DFT results

Calculations on zirconium incorporated on the niobium sublattice in Li4Ta3NbO12 (R3) with r2SCAN, against HSE06's band edges yield a defect's donor level, below the conduction-band bottom of 4.20 eV, a defect's acceptor level, above the valence-band top of 1.00 eV and a defect's deepest level, from the nearer band edge of 1.00 eV.
Calculations on PbVO(P2O7) (P2_12_12_1) with r2SCAN+U yield a formation energy of -2.4 eV/atom.
Calculations on MgPa2O6 (Immm) with HSE yield a calculated band gap of 4.4 eV.
Calculations on a (011) slab of TaSn (Immm) with r²SCAN yield a work function of 4.3 eV.
Calculations on Na2ICl (R-3m) with r²SCAN yield a volume of 28 Å³/atom.
With r²SCAN, we obtain for a (11-23) slab of Zr2Mn3Ir (R-3m) a surface energy of 2.1 J/m2.
With r²SCAN, we obtain for CoNiSi (Pnma) (ISPIN = 1) a density of 7.73 g/cm³, a cohesive energy of 5.06 eV/atom and a states at Fermi level of 0.781 per eV per atom.
With r²SCAN, we obtain for a (010) slab of Mg2AgAl (Cmcm) (slab: large) an adsorption energy of F by r2SCAN of -2.049 eV.
With r2SCAN+rVV10, we obtain for Tl5Hg2I4Br5 (I4/mcm) a shear modulus of 8 GPa and a Young's modulus of 21 GPa.
With r²SCAN, we obtain for lithium fluorosulfonate (C2/m) a calculated band gap of 6.8 eV.
With r²SCAN, we obtain for Hf3CN2 (Immm) a density of 13.38 g/cm³, an energy above competing phases of 2 meV/atom, a cohesive energy of 7.73 eV/atom and a states at Fermi level of 0.25 per eV per atom.
With r²SCAN, we obtain for Hf3Zr6N (Cmc21) a formation energy of -0.4 eV/atom.
With HSE, we obtain for sillenite-type bismuth silicon oxide a complexity factor of the electrons in HSE06 of 2.4, an electron mass in HSE06, in the lightest direction of 0.94 mₑ, an electron mass in HSE06, in the heaviest direction of 0.94 mₑ, a least vertical distance from the electrons' band to the next, near its edge, in HSE06 of 0.03 eV, an assured complexity factor of the electrons in HSE06 of 2.4 and an assured density-of-states mass of the electrons in HSE06 of 1.68 mₑ.
With r²SCAN, we obtain for LaCoGe2 (Cmcm) a density of 7.34 g/cm³, an energy above competing phases of -22 meV/atom, a cohesive energy of 4.76 eV/atom and a states at Fermi level of 0.34 per eV per atom.
Calculations on MnAu3In20Se32 (Fmm2) with r2SCAN+rVV10 yield a formation energy of -0.6 eV/atom.
Calculations on Zr5O2N (C2/c) with r²SCAN yield a bulk modulus of 183 GPa.
Calculations on NiAsO4 (I4_1md) with r²SCAN yield a volume of 9 Å³/atom.
With r2SCAN+rVV10, we obtain for a (010) slab of CsHgScTe3 (Cmcm) an ionization energy of 2.5 eV.
With HSE, we obtain for Al4SnC4 (P6_3mc) a calculated least direct gap of 2.41 eV, a calculated band gap with spin-orbit coupling of 1.45 eV, a density of 4.08 g/cm³ and an energy above competing phases of 222 meV/atom.
Calculations on a (11-26) slab of Mg3Rh2Cd3 (R3m) with r²SCAN yield a surface energy of 1.1 J/m2.
In the lab, Cu2ZnGeSe2S2 (alloy, I-4) shows a band gap of 1.69 eV (film, external quantum efficiency edge). With HSE06+D3, we obtain for Cu2ZnGeSe2S2 (Pmn2_1) a calculated band gap of 1.7 eV.
Calculations on a (001) slab of Sr2Cd3Ga (Cm) with RPBE yield an adsorption energy of whole N2 in RPBE of -0.14 eV.
With the study of adsorption in HSE06 (starting from r2SCAN's structures), we obtain for the (110) surface of Ti2Si2O7 (C2/m) an adsorption energy of OH by HSE06 of -0.49 eV.
Calculations on ZrVO4 (P2/c) with HSE yield a calculated least direct gap of 3.00 eV, a density of 5.55 g/cm³ and an energy above competing phases of 15 meV/atom.
Calculations on Ti4ON4 (I4/m) with r2SCAN+rVV10 yield a shear modulus of 174 GPa and a Young's modulus of 425 GPa.
Calculations on PmTiSbO6 (P312) with r²SCAN yield a binding energy of a hydrogen-like donor of 70.1 meV, an orbital radius of a hydrogen-like donor of 5.07 Å and a static permittivity that screens a point charge of 20.6.
Experiment gives MgSc2Se4 (Fd-3m) an optical gap of 2.3 eV (a weak edge, below a stronger one near 2.8 eV, at 295 K, from a Tauc plot of absorption, on a powder). With an optimally tuned hybrid with spin-orbit coupling, we obtain for spinel magnesium scandium selenide (Fd-3m) a calculated band gap of 2.5 eV.
With r2SCAN+rVV10, we obtain for NiZrTe2 (Cmce) a density of 6.78 g/cm³, an energy above competing phases of 15 meV/atom, a cohesive energy of 4.74 eV/atom and a states at Fermi level of 0.21 per eV per atom.
With HSE, we obtain for SrGaAlSe4 (P4/nbm) a calculated band gap of 2.8 eV.
Calculations on Cd4Al6O12Te (I-43m) with HSE yield a calculated band gap of 3.9 eV.
Calculations on HgMoN2 (P6_3/mmc) with r2SCAN+rVV10 yield a net magnetic moment of 0.0 μB/atom.
Calculations on ScTa5C5 (Cm) with r²SCAN yield a formation energy of -0.8 eV/atom.